According to HSE06 hybrid DFT, indium gallium sulfide (InGaS3) (No. 169) has a calculated E_g of 3.2 eV. Measurements on InGaS3 (P61) find a band gap of 2.73 eV (imaging spectroscopic ellipsometry).
According to HSE06 hybrid DFT, lithium calcium magnesium arsenide (Li2CaMgAs2) (No. 216) has a calculated E_g of 2.1 eV.
According to HSE06+D3, Sb2SiSe5 (P-1) has a calculated E_g of 1.8 eV.
According to HSE06 hybrid DFT, chalcopyrite CuAlTe2 has a calculated E_g of 2.2 eV. Experimentally, CuAlTe2 (I-42d) has a band gap of 2.06 eV (chalcopyrite, 300 K).
At the r2SCAN+rVV10 level, TbMnAsTe (No. 59) (remark: 4f levels left out) shows a calculated E_g of 0.4 eV.
According to GW (G₀W₀@r2SCAN), BaSiO3 (P212121) has a calculated E_g of 7.6 eV.
According to r2SCAN0, pyrite-type MgF2 has a calculated E_g of 10.9 eV. In experiments on MgF2 (P42/mnm), the band gap is 12.4 eV (reflectance).
According to r2SCAN meta-GGA, manganese iron germanide (Mn3FeGe3) (No. 12) has a calculated E_g of 0.0 eV.